Computed values

## SmTl (P4/mmm)
DFT (PBE) results
formation energy: -0.38 eV/atom

## Ga2Ir3Mg3 (R3m)
DFT (r2SCAN) results
magnetic moment per atom: 0.00 μB/atom

## BaHI (P4/nmm)
DFT (r2SCAN) results
volume per atom: 29.3 Å³/atom
measured: volume = 28.73 Å³/atom (diffraction)

## Tl4SnSe3S (P-1)
DFT (r2SCAN) results
formation energy: -0.50 eV/atom